Computed values

r2SCAN predicts that KRbAg2ZrTe4 [P2] has an average electron effective mass of 0.64 m_e. HSE06+D3(BJ) predicts that monoclinic As2Se3 [C2/m] (uniaxial [010] strain of -1.5%, laterally clamped) has a calculated band gap Eg of 0.8 eV. Experiment gives unstrained As2Se3 (amorphous) an optical gap of 1.8 eV (approximate). r2SCAN predicts that SrCa3Pt6Cu2 [R3m] has a ρ_calc of 11.34 g/cc, an average nearest-neighbor distance ⟨dNN⟩ of 2.766 Å, a length of lattice vector a of 5.507 Å, a lattice parameter c of 25.19 Å, an average distance d_avg from Ca to the 16 nearest atoms of 3.189 Å and an average distance d_avg from Sr to the 16 nearest atoms of 3.208 Å. HISS gives monoclinic TiHf2NbC2 [Pm] an average volume per atom of 15 A^3/atom. HSE06 gives trigonal Pb5CdS5Se [P3m1] (+2% strain applied along the [0001] axis) a calculated Eg^dir of 1.108 eV, a strain energy per atom of 1.689 meV/atom and a σ_uniaxial (tensile > 0) of 0.953 GPa. WC predicts that rhombohedral InGaZnO4 [R3m] (+1.5% strain applied along the [1-100] axis) has a calculated Eg^dir of 1.164 eV. Experimentally, unstrained InGaZnO4 (R-3m) has a band gap of 3.27 eV (powder, optical gap). r2SCAN gives Ta2AlC MAX phase [P63/mmc] (+2.4% (10-10) biaxial strain, out-of-plane dimension fixed) a lowest zone-center optical phonon frequency (negative if imaginary) of 58.86 cm⁻¹. PBEsol gives tetragonal LaNiPdAs2 [I-4m2] (biaxially strained by +0.5% in the (110) plane) (remark: without LO-TO splitting) a highest Γ-point phonon frequency of 235 cm⁻¹. PET-OMat-S (machine-learned potential) gives trigonal Cd2MgS2Te [P3m1] a ΔHf of -0.8 eV per atom. PBEsol predicts that rhombohedral ordered Ga0.5In0.5S [R3m] has a ΔHf of -0.5 eV per atom. r2SCAN predicts that rhombohedral In4Al3As2Sb5 [R3m] (+1% strain applied along the [0001] axis) has a calculated band gap Eg of 0.0 eV. SevenNet-0+D3(BJ) (machine-learned potential) gives cubic AlNbO4 [F-43m] a ΔHf of -2.7 eV per atom. PBEsol predicts that tetragonal Mn6FeCoNi4 [I4/mmm] has an average volume per atom of 12 A^3/atom. PET-OMat-S (machine-learned potential) gives monoclinic ordered Ta0.5Nb0.5As [Pc] a speed of sound (shear waves, polycrystal) of 3.009 km/s and a θD from the mean sound velocity of 382.3 K. LDA predicts that monoclinic La3YSc2Se3S3 [Cm] (using the La3YLu2Se3S3 cell parameters) has a density of electronic states g(E) within roughly 0.4 eV on either side of the Fermi level of 0.539 states/eV per atom. r2SCAN+D3(BJ) gives orthorhombic NbW2MoB4 [Amm2] an average volume per atom of 10 A^3/atom. HSE06 gives orthorhombic ScPt2In [Cmcm] a density of electronic states g(E) within roughly 0.2 eV on either side of the Fermi level of 0.406 states/eV per atom. PBEsol predicts that rhombohedral LiClF2 [R-3m] (remark: without LO-TO splitting) has a highest Γ-point phonon frequency of 489 cm⁻¹. PBEsol gives tetragonal PtNiAl2 [I-4m2] a lowest zone-center optical phonon frequency (negative if imaginary) of 142.4 cm⁻¹, a phonon resistivity ρph perpendicular to c at T = 300 K of 8.963 μΩ-cm, a ρc (phonon-limited, 300 K) of 17.07 μΩ-cm, an electron-phonon coupling strength λ of 0.302 and an electronic mean free path ℓ at 300 K of 15.49 nm. r2SCAN gives orthorhombic Rb2PdTeSe [Imm2] a ΔHf of -1.0 eV per atom. LDA predicts that orthorhombic TiTe [Pnma] has a density of electronic states g(E) within roughly 0.4 eV on either side of the Fermi level of 0.750 states/eV per atom. PBEsol+U predicts that ZnO (biaxially strained by -3% in the (10-10) plane) has a lowest zone-center optical phonon frequency (negative if imaginary) of 96.65 cm⁻¹. WC gives tetragonal Mg2TiAl [P4/mmm] a density of electronic states g(E) within roughly 0.2 eV on either side of the Fermi level of 0.594 states/eV per atom and a mean Fermi velocity ⟨vF⟩ of 3.708 10⁵ m/s. PBEsol predicts that cubic Sc3ZrO [Pm-3m] has an incompressibility of 97 GPa.